Computed values

At the optB86b-vdW level, SnSi4Ge5 [I-4] (remark: doubtful) shows an average electron effective mass of 0.26 m0. In experiments on SiC (R3m), the volume is 10.34 Å³/atom (diffraction). According to PBEsol, 4H-carborundum has an atomic volume of 10 Å3/atom. At the PBE level, tetragonal RuNi₂Si₆ [I4/mmm] shows a crystallographic density Dx of 5.111 g/cc, an average nearest-neighbor distance of 2.372 Å, a lattice parameter along the a axis of 3.892 Å, a lattice parameter c of 16.60 Å and a ⟨d⟩ from the Ru site to its 8 NNs of 2.437 Å. In experiments on MgZn2 (P63/mmc), the volume is 16.23 Å³/atom (diffraction). According to PBE, monoclinic MgZn₂ [C2/c] has an atomic volume of 17 Å3/atom.